Simulation summary

1. RbScTe2 (space group P63/mmc), under biaxial strain of +1.6% in the (0001) plane: MS2 volume 35 Å³ per atom
2. Mo2CrMn3 (space group R-3m), under biaxial strain of -0.5% in the (0001) plane: BLYP volume 13 Å³ per atom
3. CuAlCOCl4 (space group P-1): rVV10 volume 23 Å³ per atom [experiment: volume 24.41 Å³/atom (298 K, diffraction)]
4. Cd4ZnSTe4 (space group R3m): Stillinger-Weber (force field) volume 31 Å³ per atom
5. CeFeGe3 (space group I4mm), +1% uniaxial deformation along [001]: r2SCAN volume 18 Å³ per atom
6. ScAgCuIn (space group F-43m), under biaxial strain of -2% in the (001) plane: PET-OMat-S (machine-learned potential) volume 18 Å³ per atom
7. GeSn3 (space group I-42d): r2SCAN volume 32 Å³ per atom
8. Ti2Al3 (space group P4/m): AM05 volume 16 Å³ per atom
9. NbWMoSi6 (space group Fmm2): LDA volume 14 Å³ per atom
10. MgScHf2N (space group P4/mmm): MS-PBEl volume 18 Å³ per atom
11. Mo3S4SeTe (space group Cm): rVV10 volume 20 Å³ per atom
12. Hg5Se2Te3 (space group R3m): Stillinger-Weber (force field) volume 31 Å³ per atom
13. CsCaP (space group P-62m): PBEsol volume 31 Å³ per atom
14. ZrNb2C (space group Cmmm): PET-OMat-S (machine-learned potential) volume 17 Å³ per atom
15. NbIr2 (space group I4/mmm): PET-OMat-S (machine-learned potential) volume 16 Å³ per atom
16. Rb2Se (space group Fdd2): PET-OMat-S (machine-learned potential) volume 43 Å³ per atom [experiment: Rb2Se (Fm-3m): volume 42.97 Å³/atom (diffraction)]
17. MoWTi2Si2Ge6 (space group C2): r2SCAN volume 15 Å³ per atom
18. MoRh2Zn (space group P4/mmm): HSE12+SOC volume 14 Å³ per atom
19. Ca2CuSnN (space group P4/mmm): MACE-MPA-0 (machine-learned potential) volume 21 Å³ per atom
20. WNbTe4 (space group Amm2): r²SCAN+rVV10 volume 26 Å³ per atom
21. ScPS4 (space group P-1): LDA volume 20 Å³ per atom
22. CdPdAu6 (space group I4/mmm): LDA volume 17 Å³ per atom
23. Li2AgIn (space group F-43m): HSE06 volume 18 Å³ per atom [experiment: volume 17.74 Å³/atom (diffraction)]
24. IrCu (space group I41/amd): r2SCAN volume 13 Å³ per atom
25. NaGaAs (space group C2/m), under biaxial strain of -2% in the (001) plane: BEEF-vdW volume 24 Å³ per atom
26. CaPtP (space group P-6m2): PBEsol volume 19 Å³ per atom
27. YS2 (space group C2/m): r2SCAN volume 23 Å³ per atom
28. Cd2SSe (space group I41/amd): CHGNet 0.3.0 (machine-learned potential) volume 22 Å³ per atom
29. Zn5S3Te2 (space group Imm2): PBEsol volume 22 Å³ per atom
30. Rb2Pt3Se4 (space group Fmmm): PET-OMat-S (machine-learned potential) volume 29 Å³ per atom
31. Cu2InBS4 (space group I-4): vdW-DF2 volume 19 Å³ per atom
32. MgB2GeO6 (space group R-3), +1.5% biaxial strain in the (11-20) plane: MACE-MPA-0 (machine-learned potential) volume 9 Å³ per atom